Simulation summary

TiP2S6 [No. 43] (pH: 7) was studied in a Pourbaix diagram (r2SCAN, with tabulated energies of ions and oxides), where its Pourbaix decomposition energy at pH 7 and 0 V equals 0.80 eV per atom, its mole fraction of constituent elements other than O and H leached or evolved as gas at 0 V, pH 7 equals 89 % and its V(O-containing solid products)/V(parent) at pH 7, E = 0 V equals 0.1.